DFT results

crystal  space group  case  theory  result  experiment
Gd₂Zr₂O₇ pyrochlore  -  -  DFT (r2SCAN)  lowest optical vibration at Γ 39 cm⁻¹  -
tetragonal MnRu₂Ga₃  #129  -  DFT (r2SCAN)  largest atomic moment 3.46 μB; magnetisation 0.00 T; size of the spin polarisation at Fermi level 0.00 %; lead of parallel spins over the best other order -8 meV per magnetic atom  -
hexagonal Ti₃WC₄  #194  dilute-limit Cu incorporation  DFT (r2SCAN)  heat of solution of Cu 3.22 eV; heat of solution of Cu at saturation 3.22 eV; change of volume by one atom of Cu 9.3 Å³; excess of the heat at saturation over that from the element 0.00 eV  -
Tl2HfO3  P-3  -  r²SCAN+rVV10  volume 18.5 Å³ per atom  -
monoclinic CaMg₂AsP  #11  carriers: holes  HSE06 with spin-orbit coupling where it matters, averaged at 300 K, over all directions  mean hole mass in HSE06 0.52 mₑ  -
orthorhombic HgIn₄Se₃  #31  -  r²SCAN+rVV10  net moment 0.00 μB per atom  -
CsCl-type TaMo  -  -  DFT (r2SCAN)  net moment 0.00 μB per atom  -
RbSr2NF2  P-3m1  -  r²SCAN+rVV10  bulk modulus 53 GPa  -
triclinic Zr₅Ti₄N₁₀  #2  anion: N  DFT (r2SCAN)  energy of hydrolysis to NH3 -1.56 eV per H₂O  -
tetragonal Rb₂CaSiO₄  #82  -  hybrid DFT (HSE06)  theoretical least direct gap 5.04 eV; theoretical band gap with spin-orbit coupling 5.03 eV; density 3.49 g/cm³; energy above competing phases 18 meV/atom  -
kyanite (Al2SiO5)  P-1  -  DFT (r2SCAN)  energy of formation -3.22 eV per atom  formation enthalpy = -2594 kJ/mol (298 K, NIST-JANAF thermochemical tables)
trigonal Tl₃₂BiO₃(PO₄)(P₂O₇)₇  #156  -  DFT (r2SCAN)  energy of formation -1.72 eV per atom  -
monoclinic Tl₄ScIn₃S₈  #9  -  DFT (r2SCAN)  volume 28.4 Å³ per atom  -
PaFeSn  F-43m  -  DFT (r2SCAN)  volume 21.9 Å³ per atom  -
orthorhombic Mg₂HgTe₃  #36  -  r²SCAN+rVV10  net moment 0.00 μB per atom  -
Fe3GaB4  Pmmm  -  DFT (r2SCAN)  energy of formation -0.08 eV per atom  -